When TlLiBr2Cl2 [Cm, No. 8] (1 + 1 superlattice) is calculated with vdW-DF3-opt1, the E_f is -1.18 eV per atom.
Experimentally, TaS2 (Fmm2) has a volume of 35.06 Å³/atom (diffraction). We ran r2SCAN+D3(BJ) on 4Hb-TaS2 and found that its volume is 19.2 Å³/atom.